Calculated properties

NbBiO4 [I4_1/amd, tetragonal] by HSE06 => theoretical band gap 3.9 eV [lab value: NbBiO4 (phase not stated): band gap 3.5 eV]
ZrLuF6 [Fm-3m, cubic] by LDA => formation energy -3.8 eV/atom
Ni2Ti [Fd-3m, cubic] by HSE06 => volume 12 Å³/atom
LiNaTe [F-43m, cubic] by WC => theoretical smallest direct gap 2.365 eV
Mn3HfP2 [I4mm, tetragonal], in the HfTi3P2 lattice by PBEsol (remark: without LO-TO splitting) => highest zone-center phonon 325 cm-1
LuHBr2 [P63/mmc] by rVV10 => hole mass (harmonic mean over directions) 1.045 m_e, shear modulus (Hill average) 18.40 GPa, Young's modulus (Hill average) 46.49 GPa, elastic constant C11 101.2 GPa, elastic constant C12 27.95 GPa
Hf2SnSb3 [P-4m2] by PBEsol (remark: without LO-TO splitting) => highest zone-center phonon 204 cm-1
Ga3AlSe6 [Cm, monoclinic] by PBEsol => formation energy -0.6 eV/atom
Zn3CdS3Te [P3m1, trigonal], [1-100] axis strained uniaxially by -0.75% by PBEsol => lowest optical phonon at the zone centre (negative if imaginary) 36.54 cm⁻¹
W3Mo3SnGe [R3], on the lattice of Nb3Mo3SnGe by r²SCAN => resistivity from phonons at 300 K (in the basal plane) 23.52 μΩ cm, resistivity from phonons at 300 K (along c) 23.31 μΩ cm, electron-phonon coupling constant λ 0.529, electrons' mean free path at 300 K 4.935 nm
ZnBeGe2As4 [I-4, tetragonal], sheared by +6.75% between the [100] and [001] axes by r²SCAN => lowest optical phonon at the zone centre (negative if imaginary) 89.10 cm⁻¹
AlGa2ZnBa [I-4m2, tetragonal] by MS-PBEl => volume 22 Å³/atom
Al5N2P2As [R3m, rhombohedral], ε = -3% along [1-100], all other strain components zero by r²SCAN => density of states within about 0.2 eV of the Fermi level 0.041 states/eV per atom, energy relative to the unstrained cell 8.458 meV/atom, uniaxial stress, positive in tension -5.601 GPa
Co3YB2 [P6/mmm, hexagonal], in the ScCo3B2 lattice by revTPSS (remark: doubtful) => magnetic moment 0.0 μB/atom
Sn4Cu2Ni [C2/m, monoclinic] by r2SCAN+rVV10 => volume 19 Å³/atom
BiTe3 [P4/mmm, tetragonal] by LDA => lowest optical phonon at the zone centre (negative if imaginary) 35.81 cm⁻¹
Bi2O2Se [I4/mmm], at 2.5 GPa by DD-r2SCANH => theoretical band gap 1.3 eV
Ga3BAsSb2P [Pm, monoclinic] by r²SCAN => formation energy -0.1 eV/atom
AlIn3PAs3 [Pmm2, orthorhombic], at p = 2 GPa by r2SCAN+SOC => volume 25 Å³/atom
Mg2SeTe [I-42d, tetragonal], (001) in-plane biaxial strain of +2.4%, no out-of-plane cell relaxation by PBEsol (remark: without LO-TO splitting) => highest zone-center phonon 281 cm-1
CaCsP [P4/nmm, tetragonal], (001) in-plane biaxial strain of +1%, no out-of-plane cell relaxation by r²SCAN (remark: without LO-TO splitting) => highest zone-center phonon 237 cm-1
Mg2SnPbPAs3 [P1] by optB86b-vdW => formation energy -0.2 eV/atom
SnCaAg2S4 [I-42m, tetragonal] by PBEsol => formation energy -0.7 eV/atom
B1 AlN, under biaxial strain of -2.4% in the (001) plane by PET-OMat-S (machine-learned potential) => volume 8 Å³/atom [lab value: unstrained AlN (P63mc): volume 10.43 Å³/atom (diffraction)]
Zn4TiHf [Pmmm, orthorhombic] by PBEsol => density of states within about 0.2 eV of the Fermi level 0.818 states/eV per atom, shear modulus (Hill average) 71.48 GPa, Young's modulus (Hill average) 178.6 GPa, Drude plasma energy (mean over directions) 4.194 eV, resistivity times mean free path, ρλ (mean over directions) 10.43 10⁻¹⁶ Ω m², Poisson's ratio (Hill average) 0.249
LuWO4 [Cmmm] by r²SCAN => volume 13 Å³/atom
CsAgBr2 [P4/nmm] by mBEEF => theoretical band gap 2.6 eV
Al2Ga3N4As [Cm, monoclinic] by r²SCAN => volume 13 Å³/atom
Pd2MgSr [R-3m, rhombohedral] by HISS => volume 23 Å³/atom
MgSc2In [Fm-3m] by SevenNet-l3i5 (machine-learned potential) => volume 23 Å³/atom
Ca3Lu4O9 [R32] by PBEsol => electron effective mass 0.40 m_e
MnP-type RhAs by PBEsol => volume 15 Å³/atom [lab value: volume 15.09 Å³/atom (diffraction)]